When ScSb (Fm-3m) is measured, the bulk modulus is 58 GPa (powder, synchrotron X-ray diffraction under pressure). Calculations on rock-salt ScSb (Fm-3m) with LDA yield a bulk modulus of 77 GPa. With GFN1-xTB (tight binding), we obtain for HfSi₅N₈ (No. 6) a bulk modulus of 163 GPa. With PET-OMAD-S (machine-learned potential), we obtain for NbWAsP3 (Cm) a bulk modulus of 162 GPa. Calculations on Zn₃CuO₄ (No. 12) with SevenNet-l3i5 (machine-learned potential) yield a bulk modulus of 126 GPa.